Calculated properties

crystal, space group, system, theory, remark, result, measured
Fe₂CoMn, P4/mmm, cell parameters taken from Fe₂CoPd, WC, -, magnetization M 2.29 μ_B/atom, -
B1 hafnium mononitride, -, -0.5% (001) biaxial strain, PET-OMat-S (machine-learned potential), -, elastic strain energy 1.065 meV per atom; average in-plane stress (σxx + σyy)/2 (tensile > 0) -2.980 GPa, -
8H-zinc(II) sulfide, -, +2% (0001) biaxial strain, PBEsol, -, hole effective mass mh* harmonically averaged over directions 0.366 m_0; elastic strain energy 6.904 meV per atom; average in-plane stress (σxx + σyy)/2 (tensile > 0) 2.987 GPa, unstrained ZnS (phase not stated): hole mass 0.59 m_e
cubic BaTiO3, Pm-3m, +3.38% shear strain between [001] and [110], GW (G0W0@PBE), -, computed energy gap 2.84 eV, "unstrained BaTiO3 (Pm-3m): band gap 3.41 eV (thermal gap from high-temperature equilibrium conductivity (above 600 C), conductivity minimum vs PO2)"
B2 NiAl, Pm-3m, -, PBE, -, average volume per atom 12.1 Å³ per atom, volume 11.96 Å³/atom (diffraction)
Ge4S2SeTe, Pmmm, -, SevenNet-0 (machine-learned potential), -, ΔHf -0.10 eV/atom, -
ZrSiC₂, P6₃mc, -, PBEsol, -, hole effective mass mh* harmonically averaged over directions 0.710 m_0, -
GePbCSn, R3m, -, LAK, doubtful: it includes the strain energy of another functional's geometry, ΔHf 0.82 eV/atom, -
osbornite (titanium mononitride), -, +1% [001] uniaxial strain, PBEsol, -, average volume per atom 9.4 Å³ per atom, unstrained TiN (Fm-3m): volume 9.49 Å³/atom (diffraction)
NaAg₄I₅, C2/m, -, PBE, -, computed energy gap 1.27 eV, -
Zn4S3Se, P3m1, -, PET-OMAD-S (machine-learned potential), -, frequency of the lowest Γ-point optical mode (negative values denote imaginary frequencies) 48.29 cm-1, -
Al2TeSe, R3m, -, r²SCAN+D3(BJ), -, computed direct band gap 1.821 eV, -